Calculated properties

| Formula | Symmetry | System | Functional | Remark | Result | measured |
|---|---|---|---|---|---|---|
| orthorhombic VNbCN | Pmm2, no. 25 | - | GGA-PBEsol | - | mean density of states in a window of roughly ±0.2 eV centred on E_F 0.512 states/eV per atom | - |
| Tl2Ba2CuO6 | I4/mmm | -1.5% uniaxial strain along [001] | PET-OMAD-S (machine-learned potential) | - | E_strain 0.997 meV atom⁻¹; uniaxial stress σ (positive in tension) -1.365 GPa | - |
| orthorhombic ordered Ba0.5Sr0.5TiO3 | Amm2, no. 38 | constrained to the BaSrHf2O6 lattice | GGA-PBEsol | - | mean NN distance 2.051 Å; average nearest-neighbor distance at the 6-coordinate Ti site 2.071 Å | - |
| spinel CoNi2S4 | - | (001) plane strained biaxially by -1.2% | PET-OMAD-S (machine-learned potential) | - | E_strain 4.202 meV atom⁻¹; mean in-plane stress σ_∥ (positive = tensile) -3.762 GPa | - |
| SbAs | Pm-3m | - | r²SCAN | - | average volume per atom 22.7 Å³ per atom | SbAs (R-3m): volume = 25.35 Å³/atom (diffraction) |
| rock-salt strontium monosulfide | - | ε = +3% along [001], all other strain components zero | r²SCAN | without LO-TO splitting | highest optical phonon frequency at Γ 187 cm^-1 | unstrained SrS (Fm-3m): zone-centre TO phonon = 185 cm⁻¹ |
| orthorhombic Pt10Zn3Sn3 | Amm2, no. 38 | (100) plane strained biaxially by -2.4% | rev-vdW-DF2 | doubtful: the average over energy may be far from the value at the Fermi level itself, and can even change the other way | mean density of states in a window of roughly ±0.4 eV centred on E_F 0.314 states/eV per atom | - |
| Ge3Si3N8 | P-6 | -3% uniaxial strain along [11-20] | GGA-PBEsol | - | E_strain 8.037 meV atom⁻¹; uniaxial stress σ (positive in tension) -7.306 GPa | - |
| Ti2PbC | P63/mmc | -1.5% biaxial strain in the (0001) plane | GGA-PBEsol | - | unit-cell parameter a 3.138 Å; lattice parameter c 13.93 Å; D_calc 8.803 g/cc; mean NN distance 2.337 Å; smallest first-neighbour distance of lead 2.998 Å; maximum first-shell Pb–neighbour separation r_max 3.138 Å | unstrained Ti2PbC (P63/mmc): a = 3.2 Å (powder), density = 8.55 g/cm³ (theoretical density from lattice parameters) |
| monoclinic InAl5N6 | Cm, no. 8 | ε = -1.5% along [100], all other strain components zero | GGA-PBEsol | - | E_strain 2.856 meV atom⁻¹; uniaxial stress σ (positive in tension) -5.281 GPa | - |
| Ni2MgSn | Fm-3m | - | GGA-PBEsol | - | average volume per atom 14.1 Å³ per atom | volume = 14.17 Å³/atom (diffraction) |
| Ta2O5 | Cmmm | +1.6% biaxial strain in the (001) plane | GGA-PBEsol | without LO-TO splitting | highest optical phonon frequency at Γ 780 cm^-1 | - |
| CsKBrI | P4mm | +2% biaxial strain in the (100) plane | GGA-PBEsol | - | E_strain 1.428 meV atom⁻¹; mean in-plane stress σ_∥ (positive = tensile) 0.259 GPa | - |
| cubic Pb3GeSe4 | Pm-3m, no. 221 | constrained to the Ba3GeSe4 lattice | PET-MAD-S 1.6 (machine-learned potential) | - | isotropic aggregate V_P 2.702 km/s; transverse acoustic velocity v_T in polycrystalline form 1.640 km/s; elastic Debye temperature θ_D 167.1 K | - |
| tetragonal Cd3SSe2 | I-4m2, no. 119 | - | GGA-PBE | - | isotropic shear modulus μ (Hill approximation) 15.72 GPa; VRH Young's modulus 42.50 GPa; stiffness matrix element C11 74.02 GPa; stiffness matrix element C12 28.23 GPa; stiffness matrix element C13 41.75 GPa | - |
| monoclinic GeSi2N4 | Cc, no. 9 | (001) plane strained biaxially by -2% | GGA-PBEsol | doubtful | CBM effective mass 0.72 m_e | - |
| SnSe2 | - | sheet | GGA-PBEsol | - | in-plane ⟨Y_2D⟩ 61.38 N/m | - |
| cubic Y2CdSe4 | Fd-3m, no. 227 | pressure: 0.5 GPa | RPBE | - | computed E_g 0.63 eV | - |
| rhombohedral Ge3N2 | R-3m, no. 166 | - | GGA-PBEsol | - | mean density of states in a window of roughly ±0.2 eV centred on E_F 0.297 states/eV per atom | - |
| Ga2TeS | P4/mmm | at 1 GPa | GGA-PBEsol | - | unit-cell parameter a 3.896 Å; lattice parameter c 5.497 Å; D_calc 5.952 g/cc; mean NN distance 2.749 Å | - |
| GaSbSeTe2 | - | sheet | HSE | doubtful | VBM depth below vacuum 5.46 eV | - |
| tetragonal RhCo5Al6 | P4/mmm, no. 123 | - | GGA-PBEsol | - | formation energy -0.70 eV per atom | - |
| cubic TiSiO4 (titanium orthosilicate) | F-43m, no. 216 | - | r²SCAN | - | formation energy -3.09 eV per atom | - |
| cristobalite-type boron orthophosphate | - | -0.5% strain applied along the [110] axis | GGA-PBE | - | low-frequency dielectric constant 4.9 | - |